InGaSbAs (Cc); DFT (r2SCAN); average volume per atom: 28.5 A^3/atom
ZnAl2Se4 (P-42m, #111), -0.75% [110] uniaxial strain; hybrid DFT (HSE06); average volume per atom: 23.9 A^3/atom; vs measured: unstrained ZnAl2Se4 (I-4): volume 23.58 Å³/atom (diffraction)
BaZrO3 (I4/mcm, #140); AM05; average volume per atom: 14.7 A^3/atom; vs measured: BaZrO3 (Pm-3m): volume 14.73 Å³/atom (diffraction)
SrMg2P2O8 (R-3, #148); DFT (r2SCAN); average volume per atom: 11.2 A^3/atom
GeS2O8 (C2/m); PBEsol+D3(BJ); average volume per atom: 12.6 A^3/atom
Rh2Pt (Immm, #71); MACE-MPA-0 (machine-learned potential); average volume per atom: 14.6 A^3/atom
LiThNS (R-3m, #166); PET-MAD-S 1.6 (machine-learned potential); average volume per atom: 17.8 A^3/atom
ScTiN (P3m1, #156); r2SCAN-L; average volume per atom: 14.1 A^3/atom
TiCoSi (P4/nmm, #129), under an applied pressure of 5 GPa; BEEF-vdW; average volume per atom: 13.0 A^3/atom
AlB4N5 (Imm2, #44), (001) in-plane biaxial strain of -1%; GFN1-xTB (tight binding); average volume per atom: 6.8 A^3/atom
TaIrRhZn (I-4m2, #119), -0.75% [001] uniaxial strain; DFT-PBEsol; average volume per atom: 14.5 A^3/atom
ZrAu2CuZn2 (C2/m, #12); HSEsol; average volume per atom: 16.1 A^3/atom